{"formula": "GeSiO4", "sg": "P21", "case": "(001) surface, 21.1 Å film", "xc": "HSE06@PBE", "computed smallest direct gap [eV]": 4.832}
{"formula": "lanthanum yttrium oxide", "sg": "P3m1", "case": "(11-20) facet, 5.7 Å film", "xc": "rev-vdW-DF2", "computed smallest direct gap [eV]": 2.511}
{"formula": "thortveitite-type magnesium pyroarsenate", "sg": "C2/m", "xc": "HSE06@PBE", "computed smallest direct gap [eV]": 5.324}
{"formula": "β-silicon nitride", "sg": "P6_3/m", "case": "(0001) facet, 4.4 Å film", "measured": "bulk Si3N4 (cubic spinel, Fd-3m): band gap = 4.8 eV (powder, soft X-ray absorption and emission spectroscopy)", "xc": "HSE06@PBE", "computed smallest direct gap [eV]": 2.828}
{"formula": "Li2Ba2CS", "sg": "P-6m2", "xc": "PBE0@PBE", "computed smallest direct gap [eV]": 1.923}
{"formula": "ordered Na0.5Li0.5AlO2", "sg": "C2/m", "xc": "PBE", "computed smallest direct gap [eV]": 5.689}
{"formula": "Al2InAsSb2", "sg": "Cm", "case": "(010) facet, 4.4 Å film", "xc": "r2SCAN", "computed smallest direct gap [eV]": 1.731}
{"formula": "3C-silicon carbide", "sg": "F-43m", "case": "(110) facet, 9.2 Å film, hydrogen-capped", "measured": "bulk SiC (3C, F-43m): smallest direct gap = 6.0 eV (298 K)", "xc": "r2SCAN", "computed smallest direct gap [eV]": 2.434}
{"formula": "CuPt-ordered In0.5Ga0.5As", "sg": "R3m", "case": "(11-20) facet, 10.4 Å film", "measured": "bulk In0.5Ga0.5As (alloy, F-43m): band gap = 0.81 eV", "xc": "PBEsol+D3", "computed smallest direct gap [eV]": 0.898}
{"formula": "ε-molybdenum trioxide", "case": "sheet, 1 layer", "measured": "MoO3 (orthorhombic alpha-MoO3, Pnma): smallest direct gap = 3.2 eV (nanostructure, diffuse reflectance spectroscopy)", "xc": "HSE06@PBE", "computed smallest direct gap [eV]": 4.151}
{"formula": "BaSeS", "sg": "Cc", "case": "(010) facet, 9.9 Å film", "xc": "PBE+D3", "computed smallest direct gap [eV]": 1.146}
{"formula": "Al2GaAs3", "sg": "P3m1", "case": "(11-20) facet, 8.0 Å film", "xc": "PBE0@PBE", "computed smallest direct gap [eV]": 2.797}
{"formula": "ordered CdSe0.5Te0.5", "sg": "R3m", "xc": "GLLB-SC", "computed smallest direct gap [eV]": 0.708}
{"formula": "NaCuCl2", "sg": "P3m1", "case": "(11-20) surface, 6.1 Å film", "xc": "HSE06", "computed smallest direct gap [eV]": 3.965}
{"formula": "ordered In0.6Al0.4As", "sg": "Imm2", "case": "(100) facet, 4.2 Å film", "xc": "HSE06@PBE", "computed smallest direct gap [eV]": 2.230}
{"formula": "hexagonal diamond silicon", "sg": "P6_3/mmc", "case": "(10-10) facet, 6.7 Å film, hydrogen-capped", "measured": "bulk Si (diamond, Fd-3m): smallest direct gap = 3.4 eV (approximate)", "xc": "PBE0@PBE", "remark": "doubtful: differences from other cells or methods may come from unequal k-meshes, smearings or other settings", "computed smallest direct gap [eV]": 2.449}
{"formula": "ordered W0.5Mo0.5SSe", "sg": "Pm", "case": "sheet, 2 layers", "measured": "W0.5Mo0.5SSe (alloy, P63/mmc): optical gap = 1.74 eV (nanostructure, UV-Vis absorbance)", "xc": "PBE0@PBE", "computed smallest direct gap [eV]": 2.422}
{"formula": "ordered BiBr0.5I2.5", "sg": "Cm", "case": "sheet, 1 layer", "xc": "HSEsol", "computed smallest direct gap [eV]": 3.438}
{"formula": "In2SeS", "sg": "R3m", "case": "sheet, 2 layers", "xc": "HSE06@PBE", "computed smallest direct gap [eV]": 1.855}
{"formula": "ZrTiO4", "sg": "P2/c", "case": "(010) surface, 11.0 Å film", "measured": "bulk ZrTiO4 (alloy, Pbcn): band gap = 3.65 eV (diffuse reflectance at room temperature)", "xc": "PBEsol", "computed smallest direct gap [eV]": 2.776}
{"formula": "BiNaTe2", "sg": "R3m", "case": "(11-20) facet, 5.2 Å film", "xc": "PBE0@PBE", "computed smallest direct gap [eV]": 2.324}
{"formula": "ordered Hf0.25Zr0.75O2", "sg": "Immm", "case": "(001) facet, 6.9 Å film", "xc": "PBE", "computed smallest direct gap [eV]": 3.747}
{"formula": "ordered Sc0.5Al0.5N", "sg": "R-3m", "case": "(10-10) facet, 3.5 Å film", "xc": "HSE06", "computed smallest direct gap [eV]": 2.807}
{"formula": "Cd4S2SeTe", "sg": "Cm", "xc": "HSE06@PBE", "computed smallest direct gap [eV]": 1.179}
{"formula": "AlGa2P3", "sg": "I-4m2", "case": "(100) facet, 7.7 Å film", "xc": "HSE06@PBE", "computed smallest direct gap [eV]": 2.576}
{"formula": "MgZnF4", "case": "(100) film, about 13 Å thick ({110} on the underlying tetragonal axes)", "xc": "PBE+U", "computed smallest direct gap [eV]": 4.489}
{"formula": "InBi2SbTe6", "sg": "Cm", "case": "sheet, 2 layers", "xc": "r2SCAN+D3(BJ)", "computed smallest direct gap [eV]": 0.778}
{"formula": "ScSbSe2Te", "sg": "R3m", "xc": "rev-vdW-DF2", "computed smallest direct gap [eV]": 0.711}
{"formula": "germanium disulfide", "sg": "P3_221", "xc": "HSE06", "computed smallest direct gap [eV]": 2.816}
{"formula": "ordered AlSe0.5S0.5", "sg": "P6_3mc", "case": "sheet, 3 layers", "xc": "LDA", "computed smallest direct gap [eV]": 2.334}
{"formula": "AgCu2Cl3", "sg": "I-4m2", "case": "(100) surface, 5.7 Å film", "xc": "PBEsol", "computed smallest direct gap [eV]": 1.107}
{"formula": "MoSeTe", "sg": "R3m", "case": "sheet, 1 layer", "xc": "LDA", "computed smallest direct gap [eV]": 1.387}